Compound	Space group	Functional	Remark	Formation energy [eV/atom]	expt.
Co3Ag3Sn2	P-4m2	hybrid DFT (HSE06)	doubtful: it includes the strain energy of another functional's geometry	0.14	-
Ca2FeBiO6	C2/m	hybrid DFT (HSE06)	not the ground state; doubtful: it includes the strain energy of another functional's geometry	-1.98	-
Fe3AlSiGe	P4/mmm	DFT (r2SCAN)	-	-0.08	-
Zr3PtPdNiGa3	P-62m	MACE-MPA-0 (machine-learned potential)	-	-0.80	-
Ti4Fe5Ga	P4/mmm	DFT (r2SCAN)	-	-0.20	-
BaSr2MgP2O	I4mm	hybrid DFT (HSE06)	-	-1.41	-
Ti2Nb2Cu3	P3m1	DFT (r2SCAN)	-	-0.04	-
TaHf2C2	R-3m	r2SCAN+rVV10	doubtful: it includes the strain energy of another functional's geometry	-0.87	-
Be2Sn2P3Bi	C2	PET-OMAD-S (machine-learned potential)	-	-0.09	-
cubic BN	-	DFT (LDA)	-	-1.57	formation enthalpy -266.9 kJ/mol (powder, 298.15 K, fluorine bomb calorimetry)
TiMnIrPd	P42/mmc	PET-OMat-S (machine-learned potential)	-	-0.53	-
NiAs-type TiTe	P63/mmc	OFR2	-	-0.68	-
TaNbPdSe6	Cm	rev-vdW-DF2	doubtful: it includes the strain energy of another functional's geometry	-0.69	-
Ta4InSnC2	P-6m2	DFT (PBEsol)	-	-0.45	-
Ba3Fe2PbO9	P-3m1	DFT (PBEsol)	-	-1.94	-
LaSc3As4S4	Pm	MACE-MPA-0 (machine-learned potential)	-	-1.32	-
MnPt2Ni5	Cmmm	SCAN	doubtful: it includes the strain energy of another functional's geometry	-0.25	-
C18H10Cl2N2	P21/c	vdW-DF3-opt2	doubtful: it includes the strain energy of another functional's geometry	-0.04	-
C7H7NO2Se4	P21/c	r2SCAN+D3(BJ)	-	-0.10	-
PdIr2Si2	P-3m1	hybrid DFT (HSE06)	-	-0.69	-
CaO6Br2	C2/c	TPSS	doubtful: it includes the strain energy of another functional's geometry	-0.60	CaO6Br2 (phase not stated): formation enthalpy -163.9 kcal/mol (298 K)
Cu2MgGeS2Te2	C2	DFT (PBEsol)	-	-0.41	-
Pd5Cu	P-62m	hybrid DFT (HSE06)	-	-0.04	-
TiWPt2Si2	P21/m	PET-OMat-S (machine-learned potential)	-	-0.66	-